Computed values

HfSi2N4 in Cc / PBE / mean electronic relative permittivity: 6.339
LuCl3 in C2/m / PBE+D3(BJ) / mean electronic relative permittivity: 2.994
In5AlP6 in Pmm2 / PBEsol (remark: doubtful) / mean electronic relative permittivity: 10.96 / long-wavelength refractive index (mean over directions): 3.310
BPS3O in P1 / PBEsol / mean electronic relative permittivity: 5.581 / long-wavelength refractive index (mean over directions): 2.362
YScAl2N4 in Cmmm / PBE (remark: doubtful) / mean electronic relative permittivity: 9.412 / long-wavelength refractive index (mean over directions): 3.068
CsNaBeF4 in P6_3 / PBEsol / mean electronic relative permittivity: 1.933 / long-wavelength refractive index (mean over directions): 1.390 / birefringence (extraordinary less ordinary index): 0.011
Cu3NbSe2S2 in Cmm2 / PBE / mean electronic relative permittivity: 6.867 / long-wavelength refractive index (mean over directions): 2.620
W2SeS3 in Cm / PBE+D3(BJ) / mean electronic relative permittivity: 12.16 / long-wavelength refractive index (mean over directions): 3.487
α-cristobalite GeO2 in P41212 / PBEsol / mean electronic relative permittivity: 2.960 / long-wavelength refractive index (mean over directions): 1.720 / birefringence (extraordinary less ordinary index): -0.008 [experiment: GeO2 (P42/mnm): electronic permittivity 4.1 (in the basal plane); GeO2 (amorphous): refractive index 1.616 (at 589 nm); GeO2 (hexagonal, P3121): size of the birefringence 0.04]
HfZrO4 in I4_1/a / PBE / mean electronic relative permittivity: 5.318 / long-wavelength refractive index (mean over directions): 2.306 / birefringence (extraordinary less ordinary index): -0.114
SiGe2N4 in Imma / PBEsol / mean electronic relative permittivity: 6.270 / long-wavelength refractive index (mean over directions): 2.504
wurtzite AlN in P63mc / PBEsol / mean electronic relative permittivity: 4.563 / long-wavelength refractive index (mean over directions): 2.136 / birefringence (extraordinary less ordinary index): 0.054 [experiment: electronic permittivity 4.6, refractive index 2.1]
K2AlBZrO6 in R3m / PBE / mean electronic relative permittivity: 3.203 / long-wavelength refractive index (mean over directions): 1.790 / birefringence (extraordinary less ordinary index): -0.139
YSc2F9 in P-3m1 / r²SCAN+D3(BJ)-ATM / mean electronic relative permittivity: 2.027 / long-wavelength refractive index (mean over directions): 1.424 / birefringence (extraordinary less ordinary index): 0.000
vacancy-ordered double perovskite Cs2TeBr6 in Fm-3m / PBEsol / mean electronic relative permittivity: 4.231 / long-wavelength refractive index (mean over directions): 2.057 / birefringence (extraordinary less ordinary index): 0.000
HfTiO4 in P321 / PBEsol / mean electronic relative permittivity: 2.789 / long-wavelength refractive index (mean over directions): 1.670 / birefringence (extraordinary less ordinary index): -0.004 [experiment: HfTiO4 (orthorhombic, Pbcn): refractive index 2.2 (film, at 550 nm, annealed, XPS Hf:Ti 0.38:0.62)]